TPSS gives InNbPt2 [P4/mmm] (remark: doubtful) an average Fermi velocity of 4.241 10⁵ m/s.
TASK predicts that HfZr2SiC4 [P3m1] (pressurized to 2.5 GPa) (remark: doubtful) has a mh* (harmonic average over directions) of 1.025 m₀.
PBEsol gives ScCu2O4 [I41/a] a density of states within about 0.4 eV of the Fermi energy of 0.418 states/eV per atom, an electron spin polarization in an energy window around EF of 26.18 % and a max. atomic spin moment ms of 0.209 Bohr magnetons.
r2SCAN+D3(BJ) predicts that C6H14N2 [P21/c] (+2.25% (001) biaxial strain) has an average volume per atom of 7.7 Å³ per atom. When unstrained C6H14N2 (P21/c) is measured, the volume is 8.56 Å³/atom (170 K, diffraction).